First-principles data

zinc-blende aluminum phosphide (space group No. 216), biaxially strained by +2.4% in the (001) plane; PBEsol; arithmetic mean of the Voigt and Reuss shear moduli: 45.42 GPa; aggregate Young's modulus Y (VRH): 114.3 GPa; energy relative to the unstrained structure: 8.791 meV per atom; mean in-plane normal stress in the tension-positive convention: 2.812 GPa; VRH Poisson's ratio: 0.259
LuZnSn (space group No. 216); PET-OMAD-S (machine-learned potential); arithmetic mean of the Voigt and Reuss shear moduli: 15.57 GPa; aggregate Young's modulus Y (VRH): 43.20 GPa; elastic constant C11: 97.93 GPa; elastic constant C12: 46.66 GPa; elastic constant C44: 11.02 GPa; VRH Poisson's ratio: 0.387
Li2AuIn (space group No. 216); PET-OMAD-S (machine-learned potential); arithmetic mean of the Voigt and Reuss shear moduli: 19.85 GPa; aggregate Young's modulus Y (VRH): 53.71 GPa; elastic constant C11: 69.47 GPa; elastic constant C12: 56.49 GPa; elastic constant C44: 40.09 GPa; VRH Poisson's ratio: 0.353
zinc-blende BP (space group F-43m), +2.4% uniaxial strain along [111]; PBEsol; arithmetic mean of the Voigt and Reuss shear moduli: 158.7 GPa; aggregate Young's modulus Y (VRH): 355.9 GPa; energy relative to the unstrained structure: 8.164 meV per atom; stress along the uniaxial loading direction (positive for tension): 9.348 GPa; VRH Poisson's ratio: 0.122 [expt.: unstrained BP (F-43m): shear modulus = 157 GPa (polycrystal, derived from nanoindentation modulus and X-ray bulk modulus), Young's modulus = 362 GPa (polycrystal, nanoindentation), Poisson's ratio = 0.19]
L10 AuCu (space group No. 123), at 9 GPa; PET-OMAD-S (machine-learned potential); arithmetic mean of the Voigt and Reuss shear moduli: 51.68 GPa; aggregate Young's modulus Y (VRH): 143.0 GPa; elastic constant C11: 263.8 GPa; elastic constant C12: 173.9 GPa; elastic constant C13: 187.8 GPa; elastic constant C33: 216.8 GPa [expt.: AuCu (fcc, Fm-3m) at ambient pressure: Young's modulus = 102.97 GPa (polycrystal)]
TaTiC2 (space group No. 166); PET-OMAD-S (machine-learned potential); arithmetic mean of the Voigt and Reuss shear moduli: 163.4 GPa; aggregate Young's modulus Y (VRH): 405.6 GPa; elastic constant C11: 472.8 GPa; elastic constant C12: 139.9 GPa; elastic constant C13: 173.2 GPa; elastic constant C33: 432.5 GPa
Al4PAs3 (space group I-42m); GFN1-xTB (tight binding); arithmetic mean of the Voigt and Reuss shear moduli: 30.71 GPa; aggregate Young's modulus Y (VRH): 80.12 GPa; elastic constant C11: 94.76 GPa; elastic constant C12: 55.23 GPa; elastic constant C13: 55.46 GPa; elastic constant C33: 93.65 GPa
TiTaRhAl (space group No. 99); PET-MAD-S 1.6 (machine-learned potential); arithmetic mean of the Voigt and Reuss shear moduli: 59.21 GPa; aggregate Young's modulus Y (VRH): 158.3 GPa; elastic constant C11: 279.8 GPa; elastic constant C12: 95.35 GPa; elastic constant C13: 127.1 GPa; elastic constant C33: 204.7 GPa
NaLiN2O6 (space group R-3); PBEsol; arithmetic mean of the Voigt and Reuss shear moduli: 19.82 GPa; aggregate Young's modulus Y (VRH): 50.25 GPa; highest phonon frequency at q = 0 for the cell used in the calculation: 1408 cm-1; energy relative to the composition-weighted average of NaNO3 and LiNO3 in their R-3c forms: 1.148 meV per atom; VRH Poisson's ratio: 0.268; speed of sound (longitudinal, polycrystalline): 5.138 km s⁻¹
L12 ZrAl3 (space group Pm-3m); PET-OMAD-S (machine-learned potential); arithmetic mean of the Voigt and Reuss shear moduli: 58.13 GPa; aggregate Young's modulus Y (VRH): 145.0 GPa; elastic constant C11: 154.5 GPa; elastic constant C12: 65.89 GPa; elastic constant C44: 69.73 GPa; VRH Poisson's ratio: 0.247 [expt.: ZrAl3 (tetragonal, I4/mmm): Young's modulus = 196 GPa; ZrAl3 (I4/mmm): Poisson's ratio = 0.19 (single crystal)]
ordered In0.5Ga0.5N (space group No. 166), biaxially strained by -2% in the (0001) plane; PBEsol; arithmetic mean of the Voigt and Reuss shear moduli: 122.3 GPa; aggregate Young's modulus Y (VRH): 311.5 GPa; elastic constant C11: 406.6 GPa; elastic constant C12: 172.2 GPa; elastic constant C13: 112.6 GPa
yellow thallium iodide; PBEsol; arithmetic mean of the Voigt and Reuss shear moduli: 8.10 GPa; aggregate Young's modulus Y (VRH): 21.14 GPa; VRH Poisson's ratio: 0.306; speed of sound (longitudinal, polycrystalline): 1.971 km s⁻¹; polycrystalline transverse sound velocity: 1.042 km s⁻¹
delafossite LaCuO2; PBEsol; arithmetic mean of the Voigt and Reuss shear moduli: 26.64 GPa; aggregate Young's modulus Y (VRH): 74.03 GPa; elastic constant C11: 166.2 GPa; elastic constant C12: 72.10 GPa; elastic constant C13: 81.67 GPa
4H-zinc sulfide; PBEsol; arithmetic mean of the Voigt and Reuss shear moduli: 34.43 GPa; aggregate Young's modulus Y (VRH): 90.18 GPa; elastic constant C11: 128.4 GPa; elastic constant C12: 60.31 GPa; elastic constant C13: 47.25 GPa [expt.: ZnS (F-43m): Young's modulus = 74.5 GPa (Cleartran grade); ZnS (β, F-43m): shear modulus = 31.2 GPa]
alpha-potassium bifluoride, at 4 GPa; PET-OMAD-S (machine-learned potential); arithmetic mean of the Voigt and Reuss shear moduli: 18.20 GPa; aggregate Young's modulus Y (VRH): 48.64 GPa; elastic constant C11: 77.58 GPa; elastic constant C12: 45.12 GPa; elastic constant C13: 34.24 GPa; elastic constant C33: 66.49 GPa
rock-salt cadmium sulfide (space group No. 225); PBE+D3(BJ); arithmetic mean of the Voigt and Reuss shear moduli: 37.69 GPa; aggregate Young's modulus Y (VRH): 97.22 GPa; relative energy vs. the wurtzite polymorph: 47.39 meV per atom; VRH Poisson's ratio: 0.290; speed of sound (longitudinal, polycrystalline): 4.648 km s⁻¹ [expt.: CdS (P63mc): shear modulus = 15 GPa, Young's modulus = 45 GPa, Poisson's ratio = 0.38, longitudinal speed of sound = 4.25 km/s (single crystal, low temperature, resonant Brillouin scattering)]